Calculated properties

Q: What does r2SCAN+rVV10 give for K2BrClF2 (No. 12)?
A: The average volume per atom is 27.1 Å3/atom.

Task: estimate the HSE06+D3 result for Sr2H2S3 (No. 164).
Answer: average volume per atom 22.6 Å3/atom

Q: What does DFT (r2SCAN) give for NdTaO4 (neodymium orthotantalate) (No. 14)?
A: The average volume per atom is 13.2 Å3/atom.
In experiments on NdTaO4 (C2/c), the volume is 13.06 Å³/atom (diffraction).

Q: What does hybrid DFT (HSE06) give for Cu2ZnGeSe4 (I-4)?
A: The average volume per atom is 22.1 Å3/atom.
In the lab, Cu2ZnGeSe4 (I-42m) shows a volume of 21.73 Å³/atom (diffraction).

Q: What does r2SCAN+U give for K3CoO4 (I-42m)?
A: The average volume per atom is 18.0 Å3/atom.

Task: estimate the DFT (r2SCAN) result for ZnBeB2O5 (No. 14).
Answer: average volume per atom 9.1 Å3/atom

Task: estimate the r2SCAN+D4 result for Se2Cl2 (selenium monochloride) (No. 60).
Answer: average volume per atom 28.9 Å3/atom
In experiments on Se2Cl2 (P21/c), the volume is 29.72 Å³/atom (diffraction).

Q: What does DFT (r2SCAN) give for IrO2F (No. 15)?
A: The average volume per atom is 11.2 Å3/atom.